Task: estimate the PBE result for Hf3GeO8 (C2/m) (remark: doubtful: it includes the strain energy of another functional's geometry).
Answer: formation energy per atom -3.01 eV/atom

Task: estimate the SCAN result for YAl3PN3 (No. 8) (remark: doubtful: it includes the strain energy of another functional's geometry).
Answer: formation energy per atom -1.38 eV/atom

Q: What does optB88-vdW give for a free-standing 2D crystal of ordered GaSe0.5S0.5 (No. 156) (3 monolayers)?
A: The calculated minimum vertical band gap is 1.307 eV.

Q: What does r2SCAN give for Si(001) surface (6.8 Å layer with hydrogen surface passivation)?
A: The slab thickness between the outermost non-H nuclei is 5.384 Å and the shortest distance between non-H atoms is 2.340 Å.

Q: What does PBEsol give for a neutral Li interstitial in ordered Ge0.125Si0.875 (No. 215) (in the silicon-rich limit, using a cell of 32 atoms)?
A: The E_form is 0.12 eV.

Q: What does PBEsol give for a neutral vacancy on the O sublattice (site 4 of 6) in ordered Mg0.5Zn0.5O (No. 156) (36 atoms per supercell)?
A: The average nearest-neighbor outward relaxation at the defect site is 0.017 Å and the maximum change in position of a host atom is 0.041 Å.

Q: What does PBE give for the (100) surface of Cr2Tl (I4/mmm) (6.1 Å film) (remark: doubtful)?
A: The E_vac − EF is 4.28 eV.

Task: estimate the PBEsol result for NaCl-type NaH.
Answer: static relative permittivity 9.5

Task: estimate the PBEsol result for the (0001) surface of MnFe2Ni9 (P-3m1) (18.2 Å film).
Answer: average nearest-neighbor distance 2.449 Å, height difference between the highest and lowest nuclei in the film 16.09 Å and min. internuclear distance 2.423 Å

Task: estimate the r2SCAN result for the (100) facet of TiTa2W3 intermetallic (No. 10) (8.4-Å-thick slab).
Answer: E_vac − EF 3.87 eV

Task: estimate the PET-OMat-S (machine-learned potential) result for the (110) facet of AuGaAl intermetallic (No. 216) (10.8-Å-thick slab).
Answer: surface energy per unit area 0.85 J m-2

Q: What does HSE06@PBE give for a (110) film of BP (about 8 Å thick)?
A: The IP is 6.08 eV.

Q: What does r2SCAN+rVV10 give for a sheet of Sb2Te3 (R-3m) (1 layer)?
A: The electron affinity χ is 4.10 eV.

Q: What does PBE give for ordered Zr0.5Ti0.5O2 (No. 51)?
A: The calculated VBM–CBM gap is 2.03 eV.
In the lab, Zr0.5Ti0.5O2 (alloy, Pbcn) shows a band gap of 3.65 eV (diffuse reflectance at room temperature).

Q: What does PBE+D3 give for a free-standing 2D crystal of ordered SnSe1.25S0.75 (No. 8) (number of layers: 1) (remark: doubtful)?
A: The IP is 6.22 eV.

Task: estimate the MACE-MPA-0 (machine-learned potential) result for CsCl-type PdCu(110) surface (8.5-Å-thick slab).
Answer: surface energy per unit area 1.35 J m-2

Q: What does PBEsol give for RbTlTe (Pnma)?
A: The unit-cell edge length a is 8.104 Å, the b-axis lattice constant is 5.110 Å, the unit-cell edge length c is 11.81 Å, the crystal density is 5.671 g/cm3, the average nearest-neighbor distance is 3.307 Å and the min. internuclear distance is 3.156 Å.

Q: What does PBE give for substitutional Pb on the Sn site in vacancy-ordered double perovskite Rb2SnBr6 (No. 225) (1/4 substitution)?
A: The energy of substitution is 1.23 eV.

Task: estimate the PBEsol result for scandium titanium oxide (Sc2Ti2O7) (No. 12).
Answer: crystal density 3.454 g/cm3, average nearest-neighbor distance 1.871 Å, unit-cell edge length a 6.344 Å, b-axis lattice constant 8.876 Å, unit-cell edge length c 5.164 Å and β (conventional cell) 100.2 deg

Q: What does r2SCAN give for Hf2GeSiO8 (C2)?
A: The calculated largest energy gap near the Fermi level is 4.999 eV and the calculated HOMO-LUMO gap is 4.999 eV.

Q: What does r2SCAN give for AlBN2 (No. 115)?
A: The unit-cell edge length a is 2.801 Å and the unit-cell edge length c is 4.112 Å.

Task: estimate the PBE result for the (110) facet of cesium yttrium silver fluoride (Cs2YAgF6) (No. 225) (6.6-Å-thick slab).
Answer: surface energy per unit area 0.22 J m-2

Task: estimate the LDA result for omega-Ti(11-20) surface (11.4-Å-thick slab).
Answer: E_vac − EF 4.38 eV
In experiments on Ti (P63/mmc), the work function is 4.33 eV (approximate).

Task: estimate the PBE result for Cu3Au-type VPt3(111) surface (4.5-Å-thick slab).
Answer: surface energy per unit area 1.59 J m-2

Q: What does r2SCAN+D3(BJ) give for a neutral vacancy on the Br sublattice in tetragonal BiOBr (vs. pure elements, 24 atoms/cell)?
A: The E_form is 3.51 eV.

Task: estimate the PBEsol result for ordered Mg0.75Cd0.25O (No. 6).
Answer: volume 12.9 Å^3/atom

Q: What does PBE+D3(BJ) give for a sheet of 3R-WS2 (R3m) (3 layers) (remark: doubtful)?
A: The electron affinity χ is 3.89 eV.

Q: What does PBEsol give for the (010) surface of Fe3Co (Cmmm) (6.0 Å film) (remark: doubtful: it includes the strain energy of another functional's geometry)?
A: The surface energy per unit area is 3.32 J m-2.

Task: estimate the PBEsol result for LaLuCO(11-20) surface (No. 160) (7.1-Å-thick slab).
Answer: IP 2.70 eV

Q: What does r2SCAN+rVV10 give for the (10-10) surface of MgS (P63mc) (3.5 Å film)?
A: The electron affinity χ is 3.40 eV.

Q: What does PBEsol give for a slab cut parallel to the (11-20) plane of BaSn5 intermetallic (thickness of about 8 Å, with substitution of the outermost Sn by Au)?
A: The average nearest-neighbor distance is 2.929 Å, the thickness t measured between outermost atomic centres is 5.012 Å and the nearest-neighbour distance from a substitution site to the rest of the slab is 2.745 Å.

Task: estimate the PBE result for a neutral vacancy on the Hf sublattice in HfOs intermetallic (No. 166) (32-atom supercell at +2% equibiaxial strain parallel to (111), Hf-rich growth conditions).
Answer: E_form 5.18 eV